formula	space group	case	observed	functional	theoretical band gap [eV]
SnSi₅C₆	P4̄m2	-	-	M11	6.65
Cs₂LiInF₆	P3̄m1	+1.5% shear strain between [11-20] and [0001]	-	HSE06	7.72
BeCuAgSiS₄	I4̄	-	-	BEEF-vdW	1.61
Sn2PtS3Se3	P3m1	at 2 GPa	-	sX-LDA	0.22
GaAl₃As₃Sb	P3m1	+2.4% biaxial strain in the (0001) plane	-	MS2	0.45
BaCaS₂	P6₃/mmc	-	-	DD-RSH-CAM	3.59
TeI₃	Cm	on the lattice of TeBr3	-	HISS+SOC	1.43
Sn₂TiSiO₆	R3	-	-	HSE06	2.33
Lu2O3	Pnma	-	Lu2O3 (cubic, Ia-3): band gap = 5.8 eV	HSE06	4.42
CsNaH2I4	I422	-	-	LDA	2.87
BaPb₂Te₃	Immm	-	-	HSE06	1.83
BaGa₂S₂Te₂	Cccm	-	-	PBE0	2.84
FrLiCuPo₂	I4̄m2	-	-	rev-vdW-DF2	0.00
ZnTe	P6₄22	-	ZnTe (F-43m): band gap = 2.39 eV (2 K)	HSEsol	1.23
IrNiCu₂	Pmm2	-	-	LDA	0.00
Mg₂HgSeTe₂	P1	-	-	GW (G0W0 from HSE06)	2.28
Nb₃W₂Mo	P2/m	-	-	HSE06	0.00
Mg₂AsSbO₆	R3̄	-	-	DSH	3.68
MgBeSnPbP2As2	P1	-	-	HSE06	0.69
Ba₂SrCl₆	P6̄2m	-	-	PBE0-1/3+SOC	7.05
chalcopyrite MgSiP2	I-42d	-	band gap = 2.34 eV (chalcopyrite, UV-vis-NIR transmittance)	LDA	1.27
K₂BaMo₂O₈	R3̄m	-	-	HISS	7.05
BaCaY₄O₈	F4̄3m	-	-	r2SCAN+D3(BJ)	4.35
HgPb3Sn2Te6	C2/m	-	-	HSE06	0.00